DFT results

When simple cubic Bi is calculated with RPBE+D3, the cell volume per atom is 34.5 Å³ per atom. When Bi (R-3m) is measured, the volume is 35.38 Å³/atom (diffraction).
We ran Stillinger-Weber (force field) on HgS (P63mc) (started as P63mc (form 1)) and found that its cell volume per atom is 25.1 Å³ per atom. Measurements on HgS (F-43m) find a volume of 25.05 Å³/atom (diffraction).
We ran DFT (PBE) on K3RbSeTe4 (Imm2) ((001) plane strained biaxially by -1.5%) and found that its unit-cell edge length a is 10.14 angstrom, its unit-cell parameter b is 10.21 angstrom, its c is 14.75 angstrom, its ρ is 3.443 g/cc, its average nearest-neighbour interatomic distance is 3.075 angstrom and its minimum first-shell coordination distance d_min of Rb is 3.523 angstrom.
We ran MACE-MPA-0 (machine-learned potential) on L12 Fe3Ga (Pm-3m) (-1.5% biaxial strain in the (001) plane) and found that its strain-induced change in total energy is 1.551 meV atom⁻¹ and its average in-plane stress (tensile positive) is -1.494 GPa.
We ran PET-OMAD-S (machine-learned potential) on NaNbO2 (P63/mmc) and found that its c44 is 75.25 GPa.
We ran HSEsol on a free-standing 2D crystal of CrAsS4 (remark: not the ground state) and found that its ionization potential (IP) is 6.83 eV.
When In6Ga2Se5S3 (Pm) ((001) plane strained biaxially by -2.4%) is calculated with PBE+D3(BJ), the cell volume per atom is 26.2 Å³ per atom.
We ran DFT (PBE) on RuNb3O8 (Immm) (on the lattice of HfNb3O8) and found that its calculated VBM–CBM gap is 0.00 eV.
We ran rev-vdW-DF2 on Si4C3Ge (Pmm2) (at a pressure of 8 GPa) and found that its largest Si–ligand distance in the first coordination shell is 2.414 angstrom and its relative volume variation is -8.659 %.
When LiGeNbO5 (Pnma) (uniaxial ε_[100] = -1.5%, ε_⊥ = 0) is calculated with DFT (PBE), the harmonic mean of the directional hole effective masses is 2.574 mₑ, the strain-induced change in total energy is 1.518 meV atom⁻¹ and the uniaxial stress (tension positive) is -2.194 GPa.
We ran r2SCAN+rVV10 on AlN (P6_3/mmc) and found that its calculated VBM–CBM gap is 2.32 eV. Experimentally, AlN (wurtzite, P63mc) has a band gap of 5.9 eV (300 K).
When BiSbSTe2 (Cm) (+0.8% biaxial strain in the (100) plane) is calculated with PBE+D3(BJ), the strain-induced change in total energy is 0.841 meV atom⁻¹ and the average in-plane stress (tensile positive) is 0.574 GPa.